Simulation summary

[HSE03] HfZrNb3MoN6 (space group Amm2, No. 38): calculated band gap = 0.00 eV
[HSE06+D3] ScBiSb2S3Te3 (space group Pm, No. 6): calculated band gap = 0.81 eV
[DFT-r2SCAN] Sc4AuSe3 (space group P2/c, No. 13), (110) face, 9.8 Å thick layer: calculated band gap = 0.00 eV
[DFT-PBEsol] TiTa2Nb2 (space group C2/m, No. 12), (100) face, 6.7 Å thick layer: calculated band gap = 0.00 eV
[DFT-HSE06] Pd8SnAs2 (space group P-1, No. 2), (100) face, 4.5 Å thick layer: calculated band gap = 0.00 eV
[DFT-HSE06] KTlI2 (space group C2/m, No. 12): calculated band gap = 3.83 eV
[DFT-r2SCAN] HgZn2S3 (space group P21), (110) surface, 3.8 Å film: calculated band gap = 2.60 eV
[DFT-PBEsol] Ti3GaN (space group P4/mbm, No. 127): calculated band gap = 0.00 eV
[PBEsol+DMFT] Mn3Ir3Co3Pb2Si (space group Imm2): calculated band gap = 0.00 eV
[HISS] LaAgZn2 (space group Fm-3m), (110) surface, 12.1 Å film: calculated band gap = 0.00 eV
[optB88-vdW] Pd2Ni (space group I4/mmm, No. 139): calculated band gap = 0.00 eV
[DFT-PBEsol] Y2Pd6Sb3 (space group P-62m, No. 189): calculated band gap = 0.00 eV
[DFT-HSE06] Ba2AuSi (space group R3m, No. 160), (11-20) face, 8.9 Å thick layer: calculated band gap = 0.00 eV
[HSE12] Ru2PtNiAl4 (space group P4/mmm, No. 123), (110) face, 4.3 Å thick layer: calculated band gap = 0.00 eV
[evGW0@r²SCAN] ordered Sn0.5Ge0.5N (space group Ima2, No. 46): calculated band gap = 1.31 eV
[HISS] CaPtP (space group P-6m2), (11-20) surface, 16.1 Å film: calculated band gap = 0.00 eV
[HISS] La4RhIn (space group C2/c, No. 15): calculated band gap = 0.00 eV
[HSE12] TaNb2Si2 (space group P4/mbm, No. 127), (101) face, 12.3 Å thick layer: calculated band gap = 0.00 eV
[TASK] Mg4TiIn (space group Amm2, No. 38): calculated band gap = 0.00 eV
[DFT-PBEsol] Mg4Pt2GaSi (space group P-6m2, No. 187), (11-20) face, 8.6 Å thick layer: calculated band gap = 0.00 eV
[DFT-PBEsol] Pd2Te3 (space group R-3m, No. 166), (11-20) face, 8.2 Å thick layer: calculated band gap = 0.00 eV
[DFT-HSE06] CuSnBiTe3 (space group P21/m), (100) surface, 9.0 Å film: calculated band gap = 0.00 eV
[DFT-HSE06] MgSc3Ir2, slab model of the (110) surface, film thickness ~9 Å, plane indexed on the ordered lattice: calculated band gap = 0.00 eV
[HISS] ScZrS3 (space group P-6c2): calculated band gap = 0.00 eV
[DFT-HSE06] Zr8N3O2 (space group C2/m, No. 12), (110) face, 5.5 Å thick layer: calculated band gap = 0.00 eV
[DD-RSH-CAM] gamma-Ag2WO4: calculated band gap = 4.58 eV [experiment: band gap 3.21 eV (powder, diffuse reflectance)]
[WC] Rh4PtAl5 (space group P4/mmm, No. 123), (110) face, 4.2 Å thick layer: calculated band gap = 0.00 eV
[DFT-r2SCAN] CsKZn2As2 (space group P-3m1), (11-20) surface, 8.4 Å film: calculated band gap = 1.48 eV
[DFT-HSE06] VN (space group I41md, No. 109), (110) face, 7.5 Å thick layer: calculated band gap = 0.75 eV [experiment: bulk VN (NaCl type, Fm-3m): band gap 0 eV (a metal, no gap)]
[DFT-r2SCAN] ZnGeO3 (space group Ibam, No. 72): calculated band gap = 3.00 eV
[DFT-PBEsol] Cu2ZnAl2 (space group Pmmn, No. 59), (100) face, 4.1 Å thick layer: calculated band gap = 0.00 eV
[HSE12s] Fe4CoGa (space group P4/mmm, No. 123): calculated band gap = 0.00 eV